## rhombohedral Sb in R-3m
AM05 results
longitudinal sound velocity: 3.44 km/s
transverse speed of sound: 2.09 km/s
Debye temperature: 211 K
expt.: longitudinal speed of sound = 3.14 km/s (298 K), transverse speed of sound = 1.73 km/s (293 K), Debye temperature = 200 K (rhombohedral, 298 K, calorimetric)

## Nb2AlC MAX phase in P63/mmc
revPBE results
longitudinal sound velocity: 7.13 km/s
transverse speed of sound: 4.24 km/s
Debye temperature: 568 K
expt.: longitudinal speed of sound = 7.125 km/s (polycrystal, ultrasonic speeds of sound), transverse speed of sound = 4306 m/s (211 MAX phase), Debye temperature = 540 K (211 MAX phase, calorimetric)

## Mn5Si3-type Zr5Si3 in P6_3/mcm
vdW-DF-cx results
longitudinal sound velocity: 6.51 km/s
transverse speed of sound: 3.82 km/s
Debye temperature: 473 K
expt.: Debye temperature = 434 K (calorimetric, low-temperature specific heat)

## YAuGe in P63mc
optB86b-vdW results
longitudinal sound velocity: 4.07 km/s
transverse speed of sound: 2.16 km/s
Debye temperature: 261 K
expt.: Debye temperature = 289 K (calorimetric, T^3 term of the low-temperature specific heat)

## α-SnS in Pnma
BLYP results
longitudinal sound velocity: 1.70 km/s
transverse speed of sound: 1.05 km/s
Debye temperature: 83.3 K
expt.: longitudinal speed of sound = 3.715 km/s (ultrasonic pulse echo), transverse speed of sound = 1701 m/s (ultrasonic pulse echo), Debye temperature = 270 K (orthorhombic, 80 K)

## rhombohedral S in R-3
OFR2 results
longitudinal sound velocity: 2.85 km/s
transverse speed of sound: 1.72 km/s
Debye temperature: 189 K
expt.: S (Fddd): Debye temperature = 165 K (for 0 to 10 K)

## A15 Nb3Al in Pm-3n
DFT (r2SCAN) results
longitudinal sound velocity: 5.37 km/s
transverse speed of sound: 2.09 km/s
Debye temperature: 262 K
expt.: longitudinal speed of sound = 5.76 km/s (polycrystal, 300 K), Debye temperature = 290 K

## hcp Os
OFR2 results
longitudinal sound velocity: 5.94 km/s
transverse speed of sound: 3.48 km/s
Debye temperature: 478 K
expt.: longitudinal speed of sound = 5750 m/s (polycrystal, 293 K), transverse speed of sound = 3340 m/s (hcp), Debye temperature = 500 K (hexagonal)

## zinc-blende CdS
vdW-DF2 results
longitudinal sound velocity: 3.93 km/s
transverse speed of sound: 1.88 km/s
Debye temperature: 205 K
expt.: CdS (P63mc): transverse speed of sound = 1.76 km/s; CdS (hexagonal, point group 6mm, P63mc): longitudinal speed of sound = 4500 m/s (single crystal, extensional mode); CdS (wurtzite, P63mc): Debye temperature = 220 K

## RbC8 in Fddd
LAK results
longitudinal sound velocity: 9.05 km/s
transverse speed of sound: 5.49 km/s
Debye temperature: 356 K
expt.: Debye temperature = 361.9 K (calorimetric, low-temperature calorimetry)

## zinc-blende GaSb in F-43m
rVV10 results
longitudinal sound velocity: 3.91 km/s
transverse speed of sound: 2.28 km/s
Debye temperature: 239 K
expt.: longitudinal speed of sound = 4.26 km/s (298 K), transverse speed of sound = 2.52 km/s, Debye temperature = 266 K (referred to 0 K)

## cubic Mo in Im-3m
PBE+D3 results
longitudinal sound velocity: 6.59 km/s
transverse speed of sound: 3.53 km/s
Debye temperature: 471 K
expt.: longitudinal speed of sound = 6475 m/s (293 K), transverse speed of sound = 3.35 km/s (polycrystal, 295 K), Debye temperature = 459 K (b.c.c., 0 K)